Computed values

r²SCAN run on IrMgO6Pb2 (#12) finished: atomic volume = 12 Å^3/atom
r2SCAN+U run on Br8ReV2 (#3) finished: formation enthalpy = -0.8 eV atom⁻¹
GGA-PBE run on Zr4FeOsB4 (Pmm2) finished: maximum local magnetic moment = 0.80 μ_B, magnetization = 0.03 T, magnitude of the spin polarisation of the Fermi-level density of states = 17 %, magnetic energy difference ΔE = E_other − EFM (lowest-energy other order) = 0.0 meV per magnetic atom
r²SCAN run on Co2MgY (#51) finished: formation enthalpy = -0.1 eV atom⁻¹
GGA-PBE run on Co3Sb3TiV2 (#44) finished: mass per unit volume = 7.65 g/cm^3, E_hull (compound itself excluded from the hull) = 24 meV per atom, cohesion energy = 4.68 eV atom⁻¹, DOS at the Fermi level = 1.05 per eV per atom
r²SCAN run on BeSiO3 (Cmme) finished: atomic volume = 12 Å^3/atom
DD-r2SCANH with spin-orbit coupling run on orthorhombic lanthanum indium oxide (#62) finished: offset of the lowest direct gap above the band gap computed with DD-r²SCANH = 0.00 eV
r²SCAN run on bismuth thiochloride (#62) finished: mass per unit volume = 5.62 g/cm^3, E_hull (compound itself excluded from the hull) = -35 meV per atom, cohesion energy = 2.96 eV atom⁻¹ [expt.: density = 6.04 g/cm³ (298 K, X-ray)]
GGA-PBE run on EuMoO3 (#221) finished: K0 = 183 GPa
r²SCAN run on Be2NbN3 (P6122) finished: magnetic moment = 0.0 μ_B/atom
r²SCAN run on Cu2MgTiO4 (Pnnm), no spin finished: formation enthalpy = -2.2 eV atom⁻¹
r²SCAN run on MnMo2N3 (#123) finished: calculated energy gap = 0.0 eV
G0W0 with the Bethe-Salpeter equation (from r2SCAN) run on lithium scandium oxide (#141) finished: calculated G0W0+BSE optical gap = 6.26 eV, G0W0-BSE energy of the first direct exciton = 6.26 eV, calculated excitonic binding energy entering the optical bandgap = 0.51 eV
r²SCAN run on KAgF4 (I4/mcm) finished: mass per unit volume = 3.75 g/cm^3, E_hull (compound itself excluded from the hull) = -82 meV per atom, cohesion energy = 3.13 eV atom⁻¹ [expt.: density = 3.81 g/cm³ (KBrF4 type, powder, X-ray density)]
HSEsol run on Be2MgN2 (#164) finished: magnetic moment = 0.0 μ_B/atom
r²SCAN run on BaSn3 (#194) finished: atomic volume = 32 Å^3/atom [expt.: volume = 30.93 Å³/atom (120 K, diffraction)]
r²SCAN run on IrO6ScSr2 (#14) finished: formation enthalpy = -2.6 eV atom⁻¹
HSE run on Pd2SiS4 (P4/nmm) finished: calculated energy gap = 1.5 eV
r2SCAN with spin-orbit coupling run on Ag3BiS3 (#161) finished: spin splitting at the top of the valence band with the r2SCAN meta-GGA = 0.000 meV, Rashba spin-orbit coupling strength at the top of the valence band in r2SCAN = 0.11 eV Å, proportion of spin along one axis at the top of the valence band (r2SCAN meta-GGA) = 50 %, r2SCAN overall share of valence-band-edge spins along a single axis = 50 %, conduction-band-edge spin splitting calculated with r²SCAN = 396 meV
GGA-PBE run on PbCu2O4 (I41/a) finished: formation enthalpy = -0.7 eV atom⁻¹
LDA run on MDH (#43), compare: structure finished: DFT-LDA atomic volume = 6.82 Å^3/atom, E_f (LDA) = -2.000 eV atom⁻¹ [expt.: Mg(OH)2 (P-3m1): formation enthalpy = -924.3 kJ/mol (at 298 K); Mg(OH)2 (P-3m1): volume = 8.20 Å³/atom (diffraction)]
r2SCAN+rVV10 run on layered LiRhO2 (R-3m) finished: atomic volume = 9 Å^3/atom
r2SCAN+U run on Fe7O10 (#12) finished: mass per unit volume = 4.85 g/cm^3, E_hull (compound itself excluded from the hull) = 59 meV per atom
r²SCAN run on BNaO6Si2 (#81) finished: mass per unit volume = 2.56 g/cm^3, cohesion energy = 6.12 eV atom⁻¹